| Compound | Space group | Case | expt. | Theory | Volume [Å³ per atom] |
|---|---|---|---|---|---|
| Ruddlesden-Popper Sr$_{2}$MnO$_{4}$ | - | - | volume 12.80 Å³/atom (diffraction) | PBEsol | 13 |
| Pt$_{3}$SSe$_{5}$ | R3 | (0001) plane strained biaxially by -1.5% | - | PBE+D3(BJ) | 19 |